{"compound": "Al4P3As", "space_group": "Amm2, No. 38", "method": "LDA", "length of lattice vector a [angstrom]": 3.884, "cell length b [angstrom]": 7.768, "c [angstrom]": 10.98, "ρ_calc [g/cm3]": 2.764, "nearest-neighbor distance averaged over all atoms [angstrom]": 2.367, "shortest As–neighbor distance in the first coordination shell [angstrom]": 2.410}
{"compound": "Au2CuSn", "space_group": "C2/m, No. 12", "system": "at p = 0.5 GPa", "method": "PBEsol", "length of lattice vector a [angstrom]": 4.554, "cell length b [angstrom]": 4.575, "c [angstrom]": 6.649, "ρ_calc [g/cm3]": 13.81, "nearest-neighbor distance averaged over all atoms [angstrom]": 2.751}
{"compound": "In2PN", "space_group": "P3m1, No. 156", "system": "at p = 2 GPa", "method": "PBE", "length of lattice vector a [angstrom]": 3.838, "c [angstrom]": 6.395, "ρ_calc [g/cm3]": 5.590, "nearest-neighbor distance averaged over all atoms [angstrom]": 2.277, "shortest P–neighbor distance in the first coordination shell [angstrom]": 2.466, "longest center-to-vertex distance in the P coordination polyhedron [angstrom]": 2.556}
{"compound": "V6Co6C", "space_group": "Fd-3m, No. 227", "method": "PBE", "length of lattice vector a [angstrom]": 10.57}
{"compound": "ReRh", "space_group": "P4/mmm, No. 123", "system": "+2% uniaxial strain parallel to [110]", "method": "PBE", "length of lattice vector a [angstrom]": 2.709, "c [angstrom]": 3.946, "ρ_calc [g/cm3]": 16.59, "nearest-neighbor distance averaged over all atoms [angstrom]": 2.709, "shortest Re–neighbor distance in the first coordination shell [angstrom]": 2.709, "longest center-to-vertex distance in the Re coordination polyhedron [angstrom]": 2.769}
{"compound": "Ga2SeS", "space_group": "P-6m2, No. 187", "method": "r2SCAN+rVV10", "length of lattice vector a [angstrom]": 3.667, "c [angstrom]": 15.81, "ρ_calc [g/cm3]": 4.519, "nearest-neighbor distance averaged over all atoms [angstrom]": 2.393, "shortest Ga–neighbor distance in the first coordination shell [angstrom]": 2.355, "longest center-to-vertex distance in the Ga coordination polyhedron [angstrom]": 2.437}
{"compound": "MgCdGa4O8", "space_group": "F-43m", "method": "PBEsol", "length of lattice vector a [angstrom]": 8.511, "ρ_calc [g/cm3]": 5.857, "nearest-neighbor distance averaged over all atoms [angstrom]": 2.009, "shortest Cd–neighbor distance in the first coordination shell [angstrom]": 2.104, "longest center-to-vertex distance in the Cd coordination polyhedron [angstrom]": 2.104}
{"compound": "SiGe", "space_group": "P-3m1, No. 164", "system": "under biaxial strain of +2.4% in the (0001) plane", "method": "PBEsol", "length of lattice vector a [angstrom]": 4.010, "c [angstrom]": 12.82, "ρ_calc [g/cm3]": 3.749, "nearest-neighbor distance averaged over all atoms [angstrom]": 2.413, "shortest Ge–neighbor distance in the first coordination shell [angstrom]": 2.443, "longest center-to-vertex distance in the Ge coordination polyhedron [angstrom]": 2.474}
{"compound": "orthorhombic tridymite (SiO2)", "space_group": "C2221, No. 20", "system": "under biaxial strain of +2.4% in the (001) plane", "method": "PBE", "length of lattice vector a [angstrom]": 5.169, "cell length b [angstrom]": 9.137, "c [angstrom]": 8.402, "ρ_calc [g/cm3]": 2.011, "nearest-neighbor distance averaged over all atoms [angstrom]": 1.621, "shortest Si–neighbor distance in the first coordination shell [angstrom]": 1.616, "expt.": "SiO2 (C2221): a = 5.034, b = 8.755, c = 8.212 Å (diffraction, on the paper's own axes); unstrained SiO2 (α-tridymite, C2221): density 2.26 g/cm³"}
{"compound": "TaVSe5", "space_group": "I4mm, No. 107", "system": "at p = 2 GPa", "method": "PBEsol", "length of lattice vector a [angstrom]": 6.558, "c [angstrom]": 11.28, "ρ_calc [g/cm3]": 4.293, "nearest-neighbor distance averaged over all atoms [angstrom]": 2.302, "shortest V–neighbor distance in the first coordination shell [angstrom]": 2.242, "longest center-to-vertex distance in the V coordination polyhedron [angstrom]": 2.324}
{"compound": "PtNi3Ge2Si2", "space_group": "Pm", "system": "+1.5% biaxial strain in the (001) plane", "method": "PBEsol", "length of lattice vector a [angstrom]": 5.400, "cell length b [angstrom]": 3.508, "c [angstrom]": 5.679, "ρ_calc [g/cm3]": 8.839, "nearest-neighbor distance averaged over all atoms [angstrom]": 2.333, "shortest Si–neighbor distance in the first coordination shell [angstrom]": 2.242}
{"compound": "AlW2VO8", "space_group": "P2/c", "method": "PBE+U", "length of lattice vector a [angstrom]": 5.138, "cell length b [angstrom]": 5.548, "c [angstrom]": 10.50, "cell angle beta (conventional cell) [deg]": 118.9}
{"compound": "Zr2VRu3Si3", "space_group": "Amm2, No. 38", "system": "under biaxial strain of +1% in the (001) plane", "method": "PBEsol", "length of lattice vector a [angstrom]": 3.670, "cell length b [angstrom]": 11.22, "c [angstrom]": 6.569, "ρ_calc [g/cm3]": 7.622, "nearest-neighbor distance averaged over all atoms [angstrom]": 2.513, "shortest V–neighbor distance in the first coordination shell [angstrom]": 2.581}
{"compound": "Y2Ti2O3S3", "space_group": "P-4m2, No. 115", "system": "at p = 5 GPa", "method": "PBEsol", "length of lattice vector a [angstrom]": 3.626, "c [angstrom]": 12.02, "ρ_calc [g/cm3]": 4.389, "nearest-neighbor distance averaged over all atoms [angstrom]": 2.182, "shortest Ti–neighbor distance in the first coordination shell [angstrom]": 1.877, "longest center-to-vertex distance in the Ti coordination polyhedron [angstrom]": 2.323}
{"compound": "4H-Cu", "space_group": "P63/mmc, No. 194", "method": "PBEsol", "length of lattice vector a [angstrom]": 2.526, "c [angstrom]": 8.223, "ρ_calc [g/cm3]": 9.290, "nearest-neighbor distance averaged over all atoms [angstrom]": 2.520, "expt.": "Cu (phase not stated): density 8.96 g/cm³ (cubic)"}
{"compound": "TaSiAs", "space_group": "P4/nmm, No. 129", "system": "under biaxial strain of +0.5% in the (001) plane", "method": "PBEsol", "length of lattice vector a [angstrom]": 3.499, "c [angstrom]": 7.838, "ρ_calc [g/cm3]": 9.828, "nearest-neighbor distance averaged over all atoms [angstrom]": 2.606, "shortest Ta–neighbor distance in the first coordination shell [angstrom]": 2.656, "longest center-to-vertex distance in the Ta coordination polyhedron [angstrom]": 2.789, "expt.": "unstrained TaSiAs (P4/nmm): a = 3.499, c = 7.857 Å (diffraction)"}
{"compound": "Zn4Ga2O7", "space_group": "P63/mmc", "system": "-0.75% uniaxial strain along [11-20]", "method": "PBEsol", "length of lattice vector a [angstrom]": 3.204, "c [angstrom]": 32.98, "ρ_calc [g/cm3]": 5.844, "nearest-neighbor distance averaged over all atoms [angstrom]": 1.954, "shortest Ga–neighbor distance in the first coordination shell [angstrom]": 1.844, "longest center-to-vertex distance in the Ga coordination polyhedron [angstrom]": 2.090}
{"compound": "Ag2LiScCl6", "space_group": "Fm-3m, No. 225", "system": "at p = 6 GPa", "method": "PBE", "length of lattice vector a [angstrom]": 9.380, "ρ_calc [g/cm3]": 3.866, "nearest-neighbor distance averaged over all atoms [angstrom]": 2.511}
{"compound": "Nb3Mo3PtAl", "space_group": "R3, No. 146", "system": "-1% uniaxial strain parallel to [0001]", "method": "PBE", "length of lattice vector a [angstrom]": 7.231, "c [angstrom]": 8.690, "ρ_calc [g/cm3]": 9.983, "nearest-neighbor distance averaged over all atoms [angstrom]": 2.595, "shortest Mo–neighbor distance in the first coordination shell [angstrom]": 2.521, "longest center-to-vertex distance in the Mo coordination polyhedron [angstrom]": 3.140}
{"compound": "Gd2V2MoCr4", "space_group": "P21/c", "method": "PBE+U", "length of lattice vector a [angstrom]": 6.795, "cell length b [angstrom]": 7.116, "c [angstrom]": 6.915, "cell angle beta (conventional cell) [deg]": 109.4}
{"compound": "WTi2VO8", "space_group": "Pmmm", "method": "PBE", "length of lattice vector a [angstrom]": 2.924, "cell length b [angstrom]": 6.598, "c [angstrom]": 6.724, "ρ_calc [g/cm3]": 5.869, "nearest-neighbor distance averaged over all atoms [angstrom]": 1.969, "shortest O–neighbor distance in the first coordination shell [angstrom]": 1.949}
{"compound": "AgAu2", "space_group": "Immm, No. 71", "system": "under biaxial strain of -3% in the (001) plane", "method": "PBEsol", "length of lattice vector a [angstrom]": 2.768, "cell length b [angstrom]": 3.974, "c [angstrom]": 9.035, "ρ_calc [g/cm3]": 16.77, "nearest-neighbor distance averaged over all atoms [angstrom]": 2.768, "shortest Au–neighbor distance in the first coordination shell [angstrom]": 2.768}
{"compound": "Pb2HfZrO6", "space_group": "R3m, No. 160", "system": "under biaxial strain of -1.2% in the (11-20) plane", "method": "PBE", "length of lattice vector a [angstrom]": 5.867, "c [angstrom]": 14.55, "ρ_calc [g/cm3]": 8.868, "nearest-neighbor distance averaged over all atoms [angstrom]": 2.120, "shortest Zr–neighbor distance in the first coordination shell [angstrom]": 2.038, "longest center-to-vertex distance in the Zr coordination polyhedron [angstrom]": 2.194}
{"compound": "Cs2SnPbCl6", "space_group": "P4/mmm, No. 123", "system": "at p = 8 GPa", "method": "PBEsol", "length of lattice vector a [angstrom]": 5.206, "c [angstrom]": 10.40, "ρ_calc [g/cm3]": 4.738, "nearest-neighbor distance averaged over all atoms [angstrom]": 2.804, "avg. NN distance at the Pb site (6 neighbors) [angstrom]": 2.614}